First-principles data

* trigonal Se (#152): PET-OMat-S+D3(BJ) (machine-learned potential) Hill-averaged shear modulus G<sub>H</sub> 14.79 GPa, aggregate Young's modulus Y (VRH) 37.08 GPa, C11 34.61 GPa, C12 10.23 GPa, C13 22.34 GPa, C33 70.62 GPa [expt.: shear modulus = 6.46 GPa (gray), Young's modulus = 24 GPa, C11 = 18.6 GPa (trigonal, single crystal, 298 K), C12 = 6.6 GPa (at room temperature, on a single crystal), C13 = 26.2 GPa (hexagonal, single crystal, 300 K), C33 = 74.1 GPa]
* orthorhombic SiO<sub>2</sub> (#46): non-SCC DFTB (tight binding) mean atomic volume 16.8 Å3/atom [expt.: SiO2 (P3121): volume = 12.56 Å³/atom (diffraction)]
* orthorhombic TiNbSi<sub>4</sub> (#22): PBE formation energy -0.56 eV atom⁻¹
* trigonal Al<sub>5</sub>InN<sub>6</sub> (#164), strained +5.4% in shear between [1-100] and [0001]: r2SCANh calculated band gap E<sub>g</sub> 4.22 eV
* GeBi<sub>2</sub>Te<sub>4</sub>, nanosheet: WC EA 4.23 eV
* orthorhombic Ga<sub>3</sub>Al<sub>3</sub>NAs<sub>5</sub> (#25): HSE06@PBE calculated band gap E<sub>g</sub> 1.11 eV
* rhombohedral SnGeSTe (#160), biaxially strained by -2.4% in the (0001) plane: PBEsol mean atomic volume 24.5 Å3/atom
* tetragonal Mg<sub>2</sub>HfTiO<sub>6</sub> (#123): PBEsol+U (remark: doubtful) m<sub>h</sub>* (harmonic average over directions) 1.587 m_e